Computed values

In the lab, FeSe (P4/nmm) shows a work function of 5.05 eV (on the (001) face, by laser photoemission, on a cleaved crystal). Calculations on a two-dimensional crystal of iron selenide in P4/nmm (1L nanosheet) with DFT-LDA (remark: doubtful) yield a vacuum work function of 4.60 eV.
With r2SCAN meta-GGA, we obtain for the (010) face of HfTiCrN3 in Imm2 (film thickness 6.5 Å) an electronic DOS in a window of about ±0.2 eV centered on the Fermi energy of 0.267 states/eV per atom, a spin polarisation in the vicinity of the Fermi level of -28.79 % and a largest on-site spin moment of 3.358 Bohr magnetons.
With HSE06 hybrid DFT, we obtain for the neutral point defect Sb_P in Al2PSb in P3m1 (supercell of 36 atoms) a calculated largest energy gap near the Fermi level of 1.160 eV and a calculated energy separation between the highest filled and lowest empty states of 1.160 eV.
With MACE-MPA-0+D3(BJ) (machine-learned potential), we obtain for In2SeS in R3m an atomic volume of 28.7 Å³ per atom.
With PET-OMat-S (machine-learned potential), we obtain for RbBC7 in Amm2 an atomic volume of 14.2 Å³ per atom.
With PET-MAD-S 1.6 (machine-learned potential), we obtain for Mo2MgCdO8 in P2 a max. Γ phonon freq. (computed cell) of 862.8 cm⁻¹.
With mBJ, we obtain for a neutral N vacancy (next to 2 B) in Al2B3N4P in Cm (30-atom cell) (remark: doubtful: the moment doesn't fit the electron count, so bands are partly filled on this k-mesh) a net spin magnetisation per cell of 0.875 Bohr magnetons and a largest on-site spin moment of 0.101 Bohr magnetons.
With DFT (PBE), we obtain for the point defect Hg_In in GaInN2 in P3m1 (1 out of 9) a lattice parameter a of 3.389 Å, a cell length c of 5.613 Å, a mean dopant-site bond length (CN = 4) of 2.259 Å and a lattice volume change on a per-atom basis of 0.408 %.